compound & space group & case & method & cell volume per atom [Å3/atom] & expt. \\
\hline
Rb$_{2}$SBr$_{4}$ & I4/mmm, tetragonal & - & AM05 & 39.3 & - \\
FeCo$_{4}$Pd$_{2}$Pt$_{3}$ & Pmm2, orthorhombic & at 5 GPa & EAM (force field) & 12.7 & - \\
MoWCo$_{3}$ & Cc, monoclinic & - & EAM (force field) & 12.8 & - \\
NpCl3 & P63/m & +0.5% uniaxial strain along [0001] & PBEsol & 24.1 & unstrained NpCl3 (P63/m): volume = 25.36 Å³/atom (diffraction) \\
VW2Si6 & Immm & -0.8% uniaxial strain along [100] & MACE-MPA-0 (machine-learned potential) & 13.3 & - \\
U$_{2}$Ni$_{2}$In & P4/mbm, tetragonal & - & PET-OMat-S (machine-learned potential) & 19.3 & - \\
La$_{2}$Y$_{3}$LuO$_{9}$ & P3m1, trigonal & -0.8% biaxial strain in the (10-10) plane & r2SCAN & 14.3 & - \\
Pd$_{2}$Co$_{3}$Ni$_{2}$ & R3m, rhombohedral & -1% biaxial strain in the (11-20) plane & PBEsol & 11.7 & - \\
CS$_{2}$ & R$\bar{3}$c, rhombohedral & - & r2SCAN+rVV10 & 25.7 & - \\
PbGeTeO$_{6}$ & P312, trigonal & - & HSE06 & 13.7 & - \\
HfTi$_{4}$MoSi$_{4}$ & P4/m, tetragonal & -2.4% uniaxial strain along [110] & PBEsol & 14.9 & - \\
B2 RuAl & Pm-3m & - & HSE06 & 13.1 & volume = 13.39 Å³/atom (diffraction) \\
UAl$_{2}$ & Fd$\bar{3}$m, cubic & - & MACE-MPA-0 (machine-learned potential) & 19.0 & - \\
CuInCl$_{4}$ & C2/m, monoclinic & - & PBEsol+D3(BJ) & 21.2 & - \\
IrCu6 & Fmmm & - & MACE-MPA-0 (machine-learned potential) & 12.7 & - \\
Rb$_{2}$ZrClBr$_{5}$ & I4mm, tetragonal & - & optB88-vdW & 32.8 & - \\